Calculated properties

Formula & Symmetry & System & Functional & Remark & Result & experiment \\
\hline
AlSiTe(0001) surface & R-3m, no. 166 & - & band alignment in G0W0 (on r2SCAN's bands) & - & ionisation energy by G0W0 5.43 eV; electron affinity by G0W0 3.54 eV & - \\
nickel nitrate & Pa-3, no. 205 & - & r2SCAN+U+rVV10 & - & bulk modulus 59 GPa & - \\
Sr4Ni3O10 & Pbca & - & DFT-r2SCAN & - & bulk modulus 119 GPa & - \\
Al20MgLi2 & I4/mmm, no. 139 & - & r2SCAN, harmonic & - & lowest optical phonon at Γ (negative if imaginary) by r2SCAN 26 cm⁻¹; highest phonon at Γ without the LO shift by r2SCAN 350 cm⁻¹; lowest phonon among the waves that double the cell (negative if imaginary) by r2SCAN -98 cm⁻¹; most imaginary phonon (negative, or 0 if there is none) by r2SCAN -98 cm⁻¹; top of the phonon spectrum by r2SCAN 386 cm⁻¹ & - \\
Ba4HfO6 & R-3c & - & r2SCAN0 & - & formation energy -3.14 eV/atom & - \\
Sn3In2Cd3O12 & P21/m, no. 11 & - & DFT-r2SCAN & - & net magnetic moment 0.00 μB/atom & - \\
Na2GaAlTe4 & I-42m & (110) surface & r2SCAN+rVV10 & - & surface energy 0.27 J/m2 & - \\
neodymium tantalate & P21/c, no. 14 & vacant oxygen site & r2SCAN, against HSE06's band edges & 4f levels left out & defect's donor level, below the conduction-band bottom 0.92 eV; defect's deepest level, from the nearer band edge 1.26 eV & - \\
AlAuSi & F-43m, no. 216 & - & DFT-r2SCAN & - & bulk modulus 115 GPa & - \\
strontium metaniobate & Pbcn, no. 60 & - & DFT-HSE06 & - & calculated band gap 5.48 eV & SrNb2O6 (P21/c): band gap 4.18 eV (powder, UV-vis diffuse reflectance absorption edge) \\
Al2TeSe2 & I41md, no. 109 & - & DFT-HSE06 & - & calculated least direct gap 3.40 eV; calculated band gap with spin-orbit coupling 3.14 eV & - \\
NiSc2As & Pmc21, no. 26 & - & DFT-r2SCAN & - & formation energy -0.99 eV/atom & - \\